When PtBi2 (Pa-3) is measured, the volume is 25.08 Å³/atom (diffraction). DFT-r2SCAN gives PtBi₂ (#225) a volume per atom of 26.4 Å^3/atom. DFT-r2SCAN gives Ca4Ga3Si5 (Pmm2) a ΔEf of -0.48 eV per atom. r²SCAN+rVV10 predicts that ordered In₀.₅Ga₀.₅S (#140) has a volume per atom of 22.8 Å^3/atom. r²SCAN, of the electrons alone, at long wavelengths gives RbTi₂N₃ (#164) a refraction index of 3.108 and a n_max − n_min of 1.002. In the lab, PbF4 (I4/mmm) shows a density of 6.7 g/cm³ (293 K) and a cohesive energy of 3.02 eV per atom (heats of formation). r²SCAN+rVV10 gives PbF4 (R-3c) a mass density of 5.91 g/cc and an E_coh of 3.37 eV per atom. DFT-r2SCAN gives LuAlSi (#63) a ħω_p (r²SCAN) of 4.52 eV, a r2SCAN square-wire resistivity ρ (w = 8 nm, T = 300 K) of 23.8 μΩ cm, a ρph(77 K) from Ziman's formula with r2SCAN of 1.82 μΩ cm, a r2SCAN phonon-limited TCR at room temperature of 0.39 % per K, a Drude mean free time of electrons at room temperature from the r2SCAN functional of 16.5 fs and a resistivity ratio of the least conductive to the most conductive direction at the r2SCAN level of 2.47. an independent-particle absorption spectrum (r²SCAN, shifted to HSE06's gap) predicts that LiTeF₅ (#5) (gap: HSE06, wavelength: 532, thickness: 500) has a theoretical energy of the absorption threshold above the fundamental gap of 0.01 eV, a variation of the optical absorption onset with polarisation of 0.03 eV, an abs. coeff. (532 nm) of 0.00 per μm, a theoretical maximum solar cell efficiency for a film 500 nm thick of 0.0 % and a V-number of 45.3. DFT-r2SCAN predicts that Na₃Pt₇B₂ (#166) has a volume per atom of 16.0 Å^3/atom. DFT-HSE06 predicts that LiAlS₂ (#122) has a theoretical smallest direct gap of 4.59 eV. DFT-r2SCAN gives KRhO2 (R-3m) a conduction-band effective mass of 1.26 mₑ. DFT-r2SCAN gives LuMnC₂ (#62) a B0 of 165 GPa. DFT-HSE06 predicts that TlSr₂NbO₆ (#148) has a ΔEf of -2.40 eV per atom. r²SCAN+rVV10 gives Ga2Sb2Te5 (P-3m1) a ΔEf of -0.25 eV per atom. r²SCAN+U predicts that Ni₃MnO₄ (#139) has a maximum atomic magnetic moment μ_max of 4.16 μB, a net magnetization of 0.00 T and a ferromagnetic stabilization energy relative to the lowest competing magnetic order of -87 meV per magnetic atom. r²SCAN+rVV10 gives LiCdSb (#62) a mass density of 5.57 g/cc, an E_compound − E_competing phases of 78 meV/atom and an E_coh of 2.29 eV per atom. DFT-r2SCAN gives PdPbSb (#216) a magnetization M of 0.00 μB per atom.